Simulation summary

Task: estimate the r2SCAN+rVV10 result for Na$_2$AgP [#63] (remark: without LO-TO splitting).
Answer: highest Γ-point phonon frequency 322 1/cm

Task: estimate the r2SCANh result for K$_5$Li$_3$Ti$_8$O$_8$(AsO$_4$)$_8$ [#1] (remark: without LO-TO splitting).
Answer: highest Γ-point phonon frequency 970 1/cm

Q: What does r2SCAN give for Zn$_3$MnS$_4$ [#156] (remark: without LO-TO splitting)?
A: The highest Γ-point phonon frequency is 341 1/cm.

Task: estimate the r2SCAN0 result for Al$_4$B$_6$O$_{15}$ [#146] (remark: without LO-TO splitting).
Answer: highest Γ-point phonon frequency 1461 1/cm

Q: What does HSE06 give for strontium yttrium oxide (SrY$_2$O$_4$) [#62] (remark: without LO-TO splitting)?
A: The highest Γ-point phonon frequency is 623 1/cm.

Task: estimate the r2SCANh result for BaGa2SiS6 [P1] (remark: without LO-TO splitting).
Answer: highest Γ-point phonon frequency 547 1/cm

Q: What does r2SCANh give for CaHgSi$_2$P$_4$ [#82] (remark: without LO-TO splitting)?
A: The highest Γ-point phonon frequency is 505 1/cm.

Q: What does r2SCANh give for ZnWN2 [P63mc] (remark: without LO-TO splitting)?
A: The highest Γ-point phonon frequency is 896 1/cm.

Task: estimate the r2SCAN result for SrGe2 [Pnma] (remark: without LO-TO splitting).
Answer: highest Γ-point phonon frequency 290 1/cm

Q: What does r2SCANh give for Ti$_3$GeO$_8$ [#65] (remark: without LO-TO splitting)?
A: The highest Γ-point phonon frequency is 836 1/cm.

Task: estimate the r2SCAN result for Sr$_3$Ga$_2$O$_6$ [#64] (remark: without LO-TO splitting).
Answer: highest Γ-point phonon frequency 772 1/cm

Task: estimate the r2SCAN result for scandium aluminate perovskite (remark: without LO-TO splitting).
Answer: highest Γ-point phonon frequency 730 1/cm

Task: estimate the r2SCANh result for LiHgPO4 [Pnma] (remark: without LO-TO splitting).
Answer: highest Γ-point phonon frequency 1122 1/cm

Task: estimate the HSE06 result for ferroelectric lithium niobate (remark: without LO-TO splitting).
Answer: highest Γ-point phonon frequency 915 1/cm
In the lab, LiNbO3 (R-3) shows a highest zone-centre phonon of 738 cm⁻¹ (powder, Raman scattering).

Task: estimate the r2SCAN0 result for spinel CdAl2O4 [Fd-3m] (remark: without LO-TO splitting).
Answer: highest Γ-point phonon frequency 822 1/cm

Q: What does r2SCAN+U give for aluminum vanadate (AlVO$_4$) [#2] (remark: without LO-TO splitting)?
A: The highest Γ-point phonon frequency is 1057 1/cm.